Calculated properties

AlVTe2O8 [P21/c]; DFT-HSE06; computed least direct gap 3.99 eV [measured: band gap 2.9 eV (UV-vis diffuse reflectance)]
Mn₆HoGe₆(20-21) slab [P6/mmm]; DFT-r2SCAN; surface energy 1.44 J/m2
AuIr3O8 [Cmmm], (001) surface; DFT-r2SCAN; surface energy 1.36 J/m2
TbCsO₂ [P6₃/mmc]; r2SCAN+rVV10; highest vibration at Γ, without the longitudinal shift 479 cm⁻¹; frequency of the strongest infrared line 227 cm⁻¹; share of the strongest infrared line in the strength of all 71 %; strength of the strongest infrared line 1988 km/mol per formula unit; strength per volume of all the infrared lines 37.81 km/mol per Å³
Ag₂Ba₂LiKPo₂Te₄ [Pmmn]; r2SCAN+rVV10; magnetic moment 0.00 μB/atom
Ga₄CdAs₄S [R3m]; DFT-HSE06; lattice thermal conductivity in its best direction at 300 K by the Boltzmann equation in HSE06 20.33 W/(m K)
TbTeF [P213], (110) surface; DFT-r2SCAN; surface energy 0.50 J/m2
Cu₂Li₅Ge₂ [P-3m1]; DFT-r2SCAN; bulk modulus 45 GPa